Simulation summary

At the PBE+D3(BJ) level, a neutral Te vacancy (site 4 of 5) in BiSb3SeTe5 in Cm (30-atom cell) shows a mean outward shift of the defect site's first shell of neighbours of -0.176 Å and a largest shift of a host atom of 0.692 Å.
At the GGA-PBE level, the cobalt hafnium zirconium silicide Co4HfZrSi4 in C2/m shows a shortest distance between two atoms of 2.235 Å.
At the GGA-PBEsol level, NbP (niobium phosphide) in P-6m2 shows a density of states within about 0.2 eV of the Fermi level of 0.252 states/eV per atom and a mean Fermi velocity of 3.199 10⁵ m/s.
According to GGA-PBE, Si3GeN4O2 in P1 has a computed band gap of 4.28 eV.
According to WC, an ultrathin sheet of SnSb2Te4 has an ionization energy of 4.97 eV.
At the PET-OMat-S (machine-learned potential) level, a substitutional titanium impurity at the hafnium site (Ti_Hf) in hafnium zirconium nitride HfZr2N3 in P-3m1 (1 out of 4) shows a substitution energy of 0.32 eV.
According to LDA (VWN), the niobium tantalum silicide NbTa3Si4 in Pmm2 has a density of states within about 0.4 eV of the Fermi level of 0.423 states/eV per atom.
According to GGA-PBE, a (110) slab of B2 MgAu in Pm-3m (9.3 Å slab) has a work function of 4.11 eV.
Experimentally, SnCN2H5I3 (Amm2) has a volume of 21.13 Å³/atom (340 K, diffraction). At the PBEsol+D3 level, SnCN2H5I3 in Amm2 shows a volume of 19.6 Å³/atom.
According to GGA-PBEsol, HgCd3S3Se in P3m1 has a computed widest gap near the Fermi level of 0.298 eV and a computed gap between filled and empty levels of 0.298 eV.
At the GGA-PBE level, a substitutional silver impurity at the copper site (Ag_Cu) in a sheet of copper tin oxide CuSnO2 (Ag doping level: 11.1%) (remark: doubtful) shows a density of states within about 0.4 eV of the Fermi level of 0.341 states/eV per atom.
According to GGA-PBE, TaNbSe8I in I422 (remark: doubtful: it includes the strain energy of another functional's geometry) has an energy of mixing from Ta2Se8I and Nb2Se8I in the I422 structure of 0.041 meV/atom.